Formula & Space group & Functional & Result & expt. \\
\hline
Cu$_{2}$MnP$_{2}$O$_{8}$ & P1 & r2SCAN+U & distance to the next valence band of its spin 0.30 eV & - \\
ordered Mg$_{0.75}$Cd$_{0.25}$Te & P-43m & r2SCAN+rVV10 & mean Bader basin volume (Mg) 7.6 Å³; mean Bader basin volume (Cd) 24.5 Å³; mean Bader basin volume (Te) 55.5 Å³ & - \\
ReFeBa$_{2}$O$_{6}$ & I4/mmm & r2SCAN+U & electrons per atom (filled shells, O 2p) 5.0; band centre from the Fermi level (filled shells, O 2p) -4.53 eV & - \\
CrMnTeO$_{6}$ & C2/c & r2SCAN+U & other spins edge below the valence band top 0.97 eV; other spins edge above the conduction band bottom 2.09 eV & - \\
RbSb$_{4}$F$_{13}$ & I4/m & r2SCAN+rVV10 & density 4.78 g/cm³ & - \\
Rh$_{5}$NbTi$_{4}$ & P4/mmm & r2SCAN & states at the Fermi level per eV per atom of its element (Ti 3d) 0.89; states at the Fermi level per eV per atom of its element (Nb 4d) 0.68; states at the Fermi level per eV per atom of its element (Rh 4d) 0.33 & - \\
SnGa$_{2}$AuSr & Imm2 & r2SCAN & states at the Fermi level per eV per atom of its element (Sr 4d) 0.23; states at the Fermi level per eV per atom of its element (Au 5d) 0.078; states at the Fermi level per eV per atom of its element (Ga 4s) 0.065; states at the Fermi level per eV per atom of its element (Ga 4p) 0.30; states at the Fermi level per eV per atom of its element (Sn 5s) 0.052; states at the Fermi level per eV per atom of its element (Sn 5p) 0.27 & - \\
Ni$_{2}$ZrYP$_{2}$ & P6$_{3}$/mmc & r2SCAN & plasma frequency 3.10 eV; rms Fermi velocity 4.64 ×10⁵ m/s; resistivity times mean free path 25.4 ×10⁻¹⁶ Ω m²; lowest plasma frequency 2.49 eV; highest plasma frequency 3.37 eV; resistivity times mean free path along best axis 22.0 ×10⁻¹⁶ Ω m² & - \\
ZnCu$_{2}$GeSe$_{2}$S$_{2}$ & Fmm2 & r2SCAN & r2SCAN gap without the coupling 0.40 eV & ZnCu2GeSe2S2 (alloy, I-4): band gap = 1.69 eV (film, external quantum efficiency edge) \\
NdIrIn2 & Cmcm & r2SCAN & mean Bader charge (Nd) 1.51 e; mean Bader charge (Ir) -1.64 e; mean Bader charge (In) 0.07 e & - \\
Mn$_{3}$MgBr$_{8}$ & R-3m & r2SCAN+U+rVV10 & quadrupole coupling size (Mn) 2.92 MHz; highest NQR line (Mn) 0.864 MHz & - \\
LaGa4Al & Cmcm & r2SCAN & electrons per atom (filled shells, La 5d) 2.3; band centre from the Fermi level (filled shells, La 5d) -2.79 eV; electrons per atom (filled shells, La 4f) 0.2; band centre from the Fermi level (filled shells, La 4f) -1.38 eV; electrons per atom (filled shells, Ga 4s) 1.1; band centre from the Fermi level (filled shells, Ga 4s) -5.90 eV & - \\
La4Cu3Sb8 & P-4m2 & r2SCAN+rVV10 & electrons per atom (filled shells, Sb 5s) 1.6; band centre from the Fermi level (filled shells, Sb 5s) -9.21 eV; electrons per atom (filled shells, Sb 5p) 3.5; band centre from the Fermi level (filled shells, Sb 5p) -2.57 eV & - \\
Tl2PrScTe4 & P2/m & r2SCAN+rVV10 shifted to the HSE06 gap & refractive index at long wavelengths 3.15; electronic permittivity 9.91; refractive index at 589 nm 3.95; birefringence at long wavelengths 0.071; birefringence at 589 nm 0.147; onset of direct absorption at 1 per μm 1.76 eV & - \\
Sc4Ir3Pd & P4/mmm & r2SCAN & permittivity at 633 nm (ε1) -7.7; permittivity at 633 nm (ε2) 12 & - \\
Al$_{2}$AuSc & Cmcm & r2SCAN & interband ε2 (3 eV) 15; interband ε2 (5 eV) 10 & - \\
PdAgBaF$_{6}$ & P1 & HSE06 & calculated least direct gap 2.81 eV & - \\
Y2TiNbGe2 & P-4m2 & r2SCAN & bulk modulus 99 GPa & - \\
TiMgI$_{4}$ & P2/m & r2SCAN+U+rVV10 & largest spin moment within a sphere 1.69 μB & - \\
Cs3Zn(NO3)I4 & Pnma & r2SCAN + SOC & valence spin splitting 0.00 meV; valence spin splitting coefficient α 0.00 eV Å; conduction spin splitting 0.00 meV; conduction spin splitting coefficient α 0.00 eV Å & - \\
ordered HfTa$_{0.5}$Nb$_{0.5}$C$_{2}$ & P2/m & r2SCAN & wavelength (dip in reflectance) 580 nm; reflectance (dip in reflectance) 26 % & - \\
Ga$_{6}$Pt$_{4}$Y & P-6m2 & r2SCAN & interband ε2 (0.5 eV) 68; interband ε2 (0.75 eV) 64; interband ε2 (1 eV) 41; interband ε2 (1.25 eV) 33; interband ε2 (1.5 eV) 31; interband ε2 (2 eV) 19 & - \\
ordered Rb$_{0.5}$Li$_{0.5}$MnBr$_{3}$ & C2/c & r2SCAN+U+rVV10 & net magnetic moment 0.0 μB/atom & - \\
Bi$_{12}$Ir$_{4}$Ca & Im-3 & r2SCAN+rVV10 & calculated band gap 0.0 eV & - \\